First-principles data

crystal  symmetry  system  method  remark  result  experiment
ordered In₀.₅Al₀.₅Bi  Pmmn  with the lattice vectors of InAlSb₂  r2SCAN  -  lowest optical phonon at the zone centre (negative if imaginary) 12.92 cm⁻¹  -
GaBaN  P4/nmm  with the lattice vectors of SrGaN  HSE06  -  calculated band gap 0.00 eV  -
BiS2  P-1  on the lattice of BiSe2  SCAN+rVV10  -  calculated band gap 1.03 eV  BiS2 (monoclinic high-pressure phase, C2/m): band gap 1.1 eV (powder, UV-Vis-NIR spectroscopy)
WLiRbO₄  I-4  -  PET-OMAD-S (machine-learned potential)  -  elastic constant C44 7.94 GPa; Poisson's ratio (Hill average) 0.266; longitudinal speed of sound in a polycrystal 2.816 km/s; transverse speed of sound in a polycrystal 1.589 km/s; elastic Debye temperature 198.9 K  -
PoSe₂  C2/m  -  PET-MAD-S 1.6+D3(BJ) (machine-learned potential)  -  shear modulus (Hill average) 10.33 GPa; Young's modulus (Hill average) 27.39 GPa; Poisson's ratio (Hill average) 0.325  -
Cs2Hg3Hf2S8  P-1  -  r2SCAN  -  mean electron mass 0.50 m_e  -
ordered AlP₀.₇₅Sb₀.₂₅  R3m  under uniaxial strain of +2.4% in the [0001] direction, other dimensions fixed  SOGGA  -  density of states within about 0.2 eV of the Fermi level 0.082 states/eV per atom; energy relative to the unstrained cell 5.670 meV/atom; uniaxial stress, positive in tension 3.404 GPa  -
Mg3Y3Zn2Al  P-62m  -  SCAN  -  energy of formation -0.34 eV/atom  -
Ga₂InBPN₃  Cm  -  r2SCAN  -  energy of formation -0.22 eV/atom  -
WAl₆O₁₂  R-3  2 GPa  PBEsol  without LO-TO splitting  top optical phonon 887 cm-1  -
Cu₃Au  Pmm2  -  HSE12s  -  density of states within about 0.2 eV of the Fermi level 0.206 states/eV per atom; mean Fermi velocity 11.94 10⁵ m/s  -
Y₃CdC  Pm-3m  -  MACE-MPA-0 (machine-learned potential)  -  shear modulus (Hill average) 42.68 GPa; Young's modulus (Hill average) 107.0 GPa; elastic constant C11 128.9 GPa; elastic constant C12 44.08 GPa; elastic constant C44 42.88 GPa; Poisson's ratio (Hill average) 0.254  -
AuTi₂C  R-3m  -  PBEsol  -  phonon-limited resistivity at 300 K 43.3 μΩ cm  -
LuSbI₆  C2  -  HSE06+BSE  doubtful  binding energy of the lowest direct exciton 0.505 eV; energy of the lowest bright exciton 2.740 eV; refractive index at 589 nm with excitons 2.767  -
NbAg₃S₂TeSe  Cm  -2% biaxial strain parallel to (001)  r²SCAN+D3(BJ)-ATM  -  calculated band gap 1.46 eV  -
CrVZr₂  R-3m  -  r2SCAN  doubtful  shear modulus (Hill average) 43.26 GPa; Young's modulus (Hill average) 112.2 GPa; elastic constant C11 151.2 GPa; elastic constant C12 67.32 GPa; elastic constant C13 58.21 GPa; elastic constant C33 160.7 GPa  -